Calculated properties

- MnNiB2P2 in Pm, (010)-plane biaxial strain: +1.2%: PBEsol net magnetic moment 0.31 μB per atom
- LaGd3O6 in P3m1: HSEsol net magnetic moment 2.10 μB per atom
- Ag2CoSnO4 in Pc: r²SCAN net magnetic moment 0.00 μB per atom
- Co3Cu2 in P3m1: r²SCAN net magnetic moment 1.09 μB per atom
- MnGeS2 in C2/m, cell parameters taken from MnSnS2: PBE net magnetic moment 0.00 μB per atom
- Sr2RuNbO6 in P4/mmm, at 3 GPa: r²SCAN (remark: doubtful) net magnetic moment 0.10 μB per atom
- CaScMnO4 in P212121: PBE+U net magnetic moment 0.00 μB per atom
- FeIrNi2 in Pmm2, at p = 3 GPa: PW91 net magnetic moment 0.98 μB per atom
- MnTi2SnO6 in R3: PBE net magnetic moment 0.50 μB per atom
- CdNiSe2 in R3m: PBE net magnetic moment 0.25 μB per atom
- SrMnSi2 in I4/mmm, at p = 8 GPa: PBE net magnetic moment 0.45 μB per atom
- VOCl, two-dimensional crystal: r²SCAN net magnetic moment 0.67 μB per atom
- CoCuAl2 in P4/mmm, at p = 4 GPa: r²SCAN net magnetic moment 0.15 μB per atom
- Mo4Re2Fe7 in R-3m: PBE net magnetic moment 0.00 μB per atom
- ScMn6Ge6 in P6/mmm, +3% uniaxial strain along [1-100]: PBEsol net magnetic moment 0.89 μB per atom
- CsCl-type SmCd in Pm-3m: PBEsol net magnetic moment 2.97 μB per atom [expt.: saturation moment per atom = 0.025 μB (polycrystal, 77 K, magnetization)]